Simulation summary

AlSc4InN6 (C2/m)
functional: MACE-MPA-0+D3(BJ) (machine-learned potential)
G_Hill: 146.1 GPa
VRH-averaged elastic modulus E: 358.4 GPa
νH: 0.227
speed of sound (longitudinal, polycrystalline): 8.948 km/s
transverse sound velocity vt of the polycrystalline aggregate: 5.320 km/s
Debye temperature from elastic wave velocities: 791.5 K

MoMnP2 (#164)
functional: PET-OMat-S (machine-learned potential)
G_Hill: 105.5 GPa
VRH-averaged elastic modulus E: 260.7 GPa
elastic constant C11: 218.7 GPa
elastic constant C12: 83.43 GPa
elastic constant C13: 157.6 GPa
elastic constant C33: 370.8 GPa

TaRu3 (#221)
functional: PET-OMAD-S (machine-learned potential)
G_Hill: 124.0 GPa
VRH-averaged elastic modulus E: 325.7 GPa
elastic constant C11: 399.2 GPa
elastic constant C12: 235.7 GPa
elastic constant C44: 164.0 GPa
νH: 0.313

InBi (#129)
functional: PET-OMat-S (machine-learned potential)
G_Hill: 11.22 GPa
VRH-averaged elastic modulus E: 30.73 GPa
elastic constant C11: 58.38 GPa
elastic constant C12: 34.67 GPa
elastic constant C13: 33.17 GPa
elastic constant C33: 41.00 GPa

Sn2ZrTiO6 (#160)
functional: SevenNet-l3i5 (machine-learned potential)
G_Hill: 31.52 GPa
VRH-averaged elastic modulus E: 85.94 GPa
structural energy difference relative to the Pmm2 form: -9.26 meV per atom
νH: 0.363
speed of sound (longitudinal, polycrystalline): 5.146 km/s
transverse sound velocity vt of the polycrystalline aggregate: 2.384 km/s

GaAs (#225), cell parameters taken from InAs
functional: GFN1-xTB (tight binding)
G_Hill: 19.64 GPa
VRH-averaged elastic modulus E: 53.88 GPa
elastic constant C11: 115.7 GPa
elastic constant C12: 47.22 GPa
elastic constant C44: 13.30 GPa
νH: 0.372
measured: unstrained GaAs (F-43m): Young's modulus = 116 GPa; unstrained GaAs (sphalerite, F-43m): Poisson's ratio = 0.29; unstrained GaAs (zincblende, F-43m): shear modulus = 48.8 GPa (isotropic polycrystal average)

RuNbO4 (Cmmm)
functional: PET-OMat-S (machine-learned potential)
G_Hill: 78.13 GPa
VRH-averaged elastic modulus E: 209.1 GPa
νH: 0.338
speed of sound (longitudinal, polycrystalline): 7.187 km/s
transverse sound velocity vt of the polycrystalline aggregate: 3.555 km/s
Debye temperature from elastic wave velocities: 525.6 K

Li3SbS4 (#215)
functional: DFT (r2SCAN)
G_Hill: 6.01 GPa
VRH-averaged elastic modulus E: 14.95 GPa
elastic constant C11: 25.01 GPa
elastic constant C12: 2.06 GPa
elastic constant C44: 3.78 GPa

CsRb3H2Br2 (#139)
functional: SevenNet-0 (machine-learned potential)
G_Hill: 14.18 GPa
VRH-averaged elastic modulus E: 35.40 GPa
elastic constant C11: 39.32 GPa
elastic constant C12: 2.72 GPa
elastic constant C13: 22.35 GPa
elastic constant C33: 59.46 GPa

AuI (P42/ncm)
functional: PET-MAD-S 1.6+D3(BJ) (machine-learned potential)
G_Hill: 6.62 GPa
VRH-averaged elastic modulus E: 17.82 GPa
elastic constant C11: 34.91 GPa
elastic constant C12: 11.60 GPa
elastic constant C13: 12.25 GPa
elastic constant C33: 30.41 GPa

FeCoNi2B4 (#6)
functional: SevenNet-l3i5 (machine-learned potential)
G_Hill: 84.51 GPa
VRH-averaged elastic modulus E: 229.0 GPa
νH: 0.355
speed of sound (longitudinal, polycrystalline): 7.253 km/s
transverse sound velocity vt of the polycrystalline aggregate: 3.441 km/s
Debye temperature from elastic wave velocities: 576.1 K

GaPNSb (P3m1)
functional: SevenNet-0 (machine-learned potential)
remark: doubtful: it relaxed to a cell whose proportions differ from the given one's by over 8%
G_Hill: 11.05 GPa
VRH-averaged elastic modulus E: 30.48 GPa
elastic constant C11: 87.74 GPa
elastic constant C12: 72.47 GPa
elastic constant C13: 8.09 GPa
elastic constant C33: 60.45 GPa

Te2MoO9 (#65)
functional: PET-OMat-S (machine-learned potential)
G_Hill: 101.1 GPa
VRH-averaged elastic modulus E: 243.8 GPa
νH: 0.206
speed of sound (longitudinal, polycrystalline): 7.726 km/s
transverse sound velocity vt of the polycrystalline aggregate: 4.702 km/s
Debye temperature from elastic wave velocities: 627.3 K

zinc-blende HgSe (F-43m), on the lattice of CdSe
functional: MACE-MPA-0 (machine-learned potential)
G_Hill: 11.62 GPa
VRH-averaged elastic modulus E: 32.02 GPa
elastic constant C11: 50.99 GPa
elastic constant C12: 40.32 GPa
elastic constant C44: 19.43 GPa
measured: unstrained HgSe (F-43m): shear modulus = 14.8 GPa (isotropic average of measured elastic constants), C11 = 69 GPa (0 K, 10 MHz ultrasonic pulse-echo), C12 = 43.07 GPa (300 K, 10 MHz ultrasonic pulse-echo); unstrained HgSe (cubic, F-43m): C44 = 22 GPa

Ag3CuAu2Sn2 (#6)
functional: PET-OMat-S (machine-learned potential)
G_Hill: 16.84 GPa
VRH-averaged elastic modulus E: 47.01 GPa
νH: 0.395
speed of sound (longitudinal, polycrystalline): 2.949 km/s
transverse sound velocity vt of the polycrystalline aggregate: 1.227 km/s
Debye temperature from elastic wave velocities: 155.2 K

TaNb2TiN4 (#160)
functional: PET-MAD-S 1.6 (machine-learned potential)
G_Hill: 103.4 GPa
VRH-averaged elastic modulus E: 272.3 GPa
elastic constant C11: 360.5 GPa
elastic constant C12: 159.6 GPa
elastic constant C13: 206.2 GPa
elastic constant C33: 369.3 GPa

GeHfO2S (#123)
functional: SevenNet-0 (machine-learned potential)
G_Hill: 56.70 GPa
VRH-averaged elastic modulus E: 148.9 GPa
elastic constant C11: 394.4 GPa
elastic constant C12: 107.6 GPa
elastic constant C13: 34.66 GPa
elastic constant C33: 174.9 GPa

PdSe (#84)
functional: MACE-MPA-0 (machine-learned potential)
G_Hill: 23.36 GPa
VRH-averaged elastic modulus E: 64.31 GPa
elastic constant C11: 115.0 GPa
elastic constant C12: 70.69 GPa
elastic constant C13: 68.87 GPa
elastic constant C33: 138.3 GPa

cubic PbTiO3, optimization started from an orthorhombic Pmmm cell
functional: DFT (PBE)
G_Hill: 91.02 GPa
VRH-averaged elastic modulus E: 232.2 GPa
structural energy difference relative to the P4mm form: 41.08 meV per atom
νH: 0.276
speed of sound (longitudinal, polycrystalline): 6.042 km/s
measured: PbTiO3 (P4mm): Young's modulus = 81 GPa (298 K); PbTiO3 (phase not stated): Poisson's ratio = 0.2 (approximate, ceramic with PbTiO3 main phase)

GaAl2Bi3 (#156)
functional: PET-MAD-S 1.6 (machine-learned potential)
G_Hill: 24.02 GPa
VRH-averaged elastic modulus E: 60.95 GPa
elastic constant C11: 82.00 GPa
elastic constant C12: 27.76 GPa
elastic constant C13: 22.14 GPa
elastic constant C33: 87.05 GPa

CdHgS2 (#8)
functional: DFT (PBEsol)
G_Hill: 16.71 GPa
VRH-averaged elastic modulus E: 45.93 GPa
νH: 0.374
speed of sound (longitudinal, polycrystalline): 3.645 km/s
transverse sound velocity vt of the polycrystalline aggregate: 1.635 km/s
Debye temperature from elastic wave velocities: 187.7 K

Cu2InAlO4 (C2/m)
functional: DFT (PBE)
G_Hill: 52.45 GPa
VRH-averaged elastic modulus E: 139.8 GPa
νH: 0.332
speed of sound (longitudinal, polycrystalline): 6.086 km/s
transverse sound velocity vt of the polycrystalline aggregate: 3.050 km/s

hexagonal CdS
functional: DFT (PBE)
G_Hill: 17.20 GPa
VRH-averaged elastic modulus E: 46.65 GPa
elastic constant C11: 78.57 GPa
elastic constant C12: 45.24 GPa
elastic constant C13: 37.76 GPa
measured: shear modulus = 15 GPa (hexagonal, 293 K, polycrystal average from single-crystal data), Young's modulus = 45 GPa, C11 = 84.3 GPa (wurtzite), C12 = 58.1 GPa (hexagonal, single crystal, constant electric field), C13 = 47.3 GPa

InTe (C2/m)
functional: PBE+D3(BJ)
G_Hill: 17.03 GPa
VRH-averaged elastic modulus E: 43.12 GPa
νH: 0.266

NaAuO (#123)
functional: SevenNet-l3i5 (machine-learned potential)
G_Hill: 26.62 GPa
VRH-averaged elastic modulus E: 68.38 GPa
elastic constant C11: 52.53 GPa
elastic constant C12: 28.81 GPa
elastic constant C13: 27.09 GPa
elastic constant C33: 320.0 GPa

BaAl2HfO6 (#123)
functional: MACE-MPA-0 (machine-learned potential)
G_Hill: 89.82 GPa
VRH-averaged elastic modulus E: 231.0 GPa
elastic constant C11: 274.2 GPa
elastic constant C12: 174.1 GPa
elastic constant C13: 106.6 GPa
elastic constant C33: 298.3 GPa

InN
functional: PET-MAD-S 1.6 (machine-learned potential)
G_Hill: 54.57 GPa
VRH-averaged elastic modulus E: 144.8 GPa
elastic constant C11: 220.6 GPa
elastic constant C12: 111.5 GPa
elastic constant C13: 91.51 GPa
elastic constant C33: 224.1 GPa
measured: C12 = 104 GPa (wurtzite, 300 K); InN (P63mc): C11 = 225 GPa (film, grazing-incidence inelastic x-ray scattering), C13 = 108 GPa (film, grazing-incidence inelastic x-ray scattering), C33 = 265 GPa (film, grazing-incidence inelastic x-ray scattering)

Nb2Se5 (#139)
functional: SevenNet-0 (machine-learned potential)
G_Hill: 14.81 GPa
VRH-averaged elastic modulus E: 40.44 GPa
elastic constant C11: 85.07 GPa
elastic constant C12: 62.83 GPa
elastic constant C13: 37.65 GPa
elastic constant C33: 46.78 GPa

MgSiN2 (#156)
functional: PET-OMat-S (machine-learned potential)
G_Hill: 84.35 GPa
VRH-averaged elastic modulus E: 212.0 GPa
elastic constant C11: 276.2 GPa
elastic constant C12: 97.17 GPa
elastic constant C13: 61.19 GPa
elastic constant C33: 314.2 GPa
measured: MgSiN2 (Pna21): shear modulus = 113 GPa (powder), Young's modulus = 281 GPa (powder)

Co2Ni2SiGe (#6)
functional: PET-OMat-S (machine-learned potential)
G_Hill: 73.87 GPa
VRH-averaged elastic modulus E: 196.3 GPa
νH: 0.329
speed of sound (longitudinal, polycrystalline): 5.923 km/s
transverse sound velocity vt of the polycrystalline aggregate: 2.990 km/s
Debye temperature from elastic wave velocities: 445.4 K

Sc2MgSnO6 (#187)
functional: MACE-MPA-0+D3(BJ) (machine-learned potential)
G_Hill: 32.30 GPa
VRH-averaged elastic modulus E: 90.42 GPa
elastic constant C11: 198.1 GPa
elastic constant C12: 179.6 GPa
elastic constant C13: 95.56 GPa
elastic constant C33: 223.8 GPa

Ge4TeSe3 (#160)
functional: DFT (PBEsol)
G_Hill: 32.09 GPa
VRH-averaged elastic modulus E: 78.63 GPa
elastic constant C11: 109.6 GPa
elastic constant C12: 25.65 GPa
elastic constant C13: 30.13 GPa
elastic constant C33: 56.51 GPa